{"formula": "rutile-type O2Si", "case": "-2% [110] uniaxial strain", "xc": "PBEsol", "volume [Å³/atom]": 7.7, "experiment": "unstrained O2Si (P42/mnm): volume = 7.77 Å³/atom (300 K, diffraction)"}
{"formula": "rock salt MgO", "case": "(110) biaxial strain, ε = +2%", "xc": "PBE0@PBE", "computed smallest direct gap [eV]": 6.761, "experiment": "unstrained MgO (Fm-3m): band gap = 7.7 eV (approximate)"}